First-principles data

Within DFT (PBE), the (010) facet of NbAs2 (niobium diarsenide) in C2/m (6.8 Å thick film) is found to have a work function of 4.48 eV. In(i)^{×} in In3AsSb2 in P-3m1 (24-atom host supercell, chemical potentials taken from the elemental phases) was studied in r2SCAN+rVV10 (remark: doubtful: it includes the strain energy of another functional's geometry), where its formation energy equals 1.21 eV. Within HSE06@PBE, a sheet of WTeS in C2/m (1 layer) is found to have an ionization potential of 4.96 eV. The (001) facet of ZnMg2O3 in Immm (9.1 Å thick film) was studied in PBE+D3(BJ), where its electron affinity equals 3.05 eV. Within vdW-DF-cx, Li2O (lithium oxide) in Fm-3m is found to have a volume of 8.7 Å³ per atom. In experiments on it, the volume is 8.18 Å³/atom (diffraction). Zn5S4Se in R3m was studied in PBE+D3, where its calculated widest gap near the Fermi level equals 1.685 eV and its calculated gap between filled and empty levels equals 1.685 eV. Within DFT (PBEsol), the (11-20) surface of CSi7 in R3m (3.7 Å film) is found to have an ionization potential of 5.17 eV. The (100) surface of GaAl4Sb5 in Imm2 (8.7 Å film) was studied in HSE06 hybrid DFT, where its electron affinity equals 3.88 eV. Within DFT-LDA, MoNaO2 in R-3m is found to have a calculated band gap of 0.00 eV. Fe2CoNi in Cm was studied in EAM (force field), where its shear modulus (Hill average) equals 45.96 GPa, its Young's modulus (Hill average) equals 124.6 GPa, its Poisson's ratio (Hill average) equals 0.355, its longitudinal speed of sound in a polycrystal equals 4.938 km/s, its transverse speed of sound in a polycrystal equals 2.338 km/s and its elastic Debye temperature equals 348.8 K. The (11-20) facet of In2NAs in R3m (5.8 Å thick film) was studied in PW91, where its electron affinity equals 4.51 eV. Within DFT (PBEsol), the (010) facet of Al3GaS6 in Cm (5.4 Å thick film) is found to have a surface energy of 0.43 J/m². Within MACE-MPA-0+D3(BJ) (machine-learned potential), Ti2ZrHfPb4O12 in I4mm is found to have a highest zone-centre vibration of the computed cell of 817.9 cm⁻¹ and an energy of mixing from Pb2ZrTiO6 and Pb2HfTiO6 in the P4mm structure of 0.737 meV/atom. wurtzite indium arsenide was studied in PET-MAD-S 1.6 (machine-learned potential), where its volume equals 28.4 Å³ per atom. In the lab, InAs (F-43m) shows a volume of 27.79 Å³/atom (diffraction). The (100) facet of AgCo3 in Pmmn (4.1 Å thick film) was studied in DFT (PBE), where its density of states within about 0.2 eV of the Fermi level equals 1.109 states/eV per atom, its spin polarisation near the Fermi level equals -68.06 % and its largest spin moment on one atom equals 1.823 μB. Within DFT (PBEsol), galena (lead(II) sulfide) in Fm-3m is found to have a volume of 25.7 Å³ per atom. Experimentally, it has a volume of 26.15 Å³/atom (diffraction). Ti2GaAl in Pmmm was studied in DFT (PBEsol), where its bulk modulus equals 126 GPa. Within DFT (PBE), the (001) facet of W5Nb2 in C2/m (5.2 Å thick film) (remark: doubtful: it includes the strain energy of another functional's geometry) is found to have a surface energy of 3.59 J/m². Within PBE+D3(BJ), a sheet of MoSSe in P63mc (2 layers) is found to have a mean distance to the nearest neighbour of 2.446 Å, a height between the outermost atoms of 9.462 Å and a mean spacing of the layers of 6.217 Å. Within DFT-LDA, Ga2AlLi3S3Se3 in Cm is found to have a calculated smallest direct gap of 0.988 eV. Within DFT (PBEsol), the (010) facet of Ga3InP2As2 in Cm (4.0 Å thick film) is found to have a mean distance to the nearest neighbour of 2.354 Å, a distance between the film's outermost nuclei of 2.769 Å and a shortest distance between two atoms of 2.289 Å. Within PBE+D3(BJ), the (110) surface of Mg2AuCd in Fm-3m (4.7 Å film) is found to have a work function of 3.92 eV. PbKP in Imma was studied in PET-OMat-S (machine-learned potential) (remark: doubtful: the cell and its end members may not have kept one structure), where its energy of mixing from KPb2 and KP2 in the Fd-3m structure equals 52.09 meV/atom. The (110) facet of chalcopyrite silver thiogallate in I-42d (10.2 Å thick film) was studied in DFT (PBE), where its mean distance to the nearest neighbour equals 2.330 Å, its distance between the film's outermost nuclei equals 9.217 Å and its shortest distance between two atoms equals 2.187 Å. The (010) facet of WSiC2 in Pmn2_1 (13.3 Å thick film) was studied in r2SCAN meta-GGA (remark: doubtful: it includes the strain energy of another functional's geometry), where its surface energy equals 2.92 J/m². Within DFT (PBEsol), a film with its surfaces parallel to the (110) planes of CdLa (~11 Å thick, outermost Cd replaced by Mg) is found to have a work function of 2.97 eV. Within MACE-MPA-0 (machine-learned potential), the (010) surface of Sb4SeTe5 in Cm (4.2 Å film) is found to have a surface energy of 0.16 J/m². Within DFT (PBEsol), the (001) facet of sodium sulphate-V (6.2 Å thick film) is found to have an electron affinity of 2.25 eV. Within HSEsol, the (001) facet of LiNbO3 (lithium niobate) in C2/c (14.7 Å thick film) is found to have an electron affinity of 3.12 eV. As measured, LiNbO3 (R3c) has an electron affinity of 1.5 eV. Within r2SCAN meta-GGA, N(O) (4-fold site) in Na4SeSO8 in F222 (1 out of 16) is found to have a lattice constant a of 6.021 Å, a lattice constant b of 9.966 Å, a lattice constant c of 12.44 Å, a mean distance from the doped site to its nearest neighbour of 1.730 Å and a change in volume per atom of 1.287 %. RbK2B2Ta3O12 in Amm2 was studied in DFT-LDA (remark: doubtful: it includes the strain energy of another functional's geometry), where its energy of mixing from K3B2Ta3O12 and Rb3B2Ta3O12 in the P-62m structure equals 0.399 meV/atom. VTa5C6 in C2/m was studied in DFT-LDA, where its lattice constant a equals 13.49 Å, its lattice constant b equals 3.093 Å, its lattice constant c equals 6.175 Å, its density equals 13.60 g/cm³, its mean distance to the nearest neighbour equals 2.160 Å and its β of the conventional cell equals 103.2 °.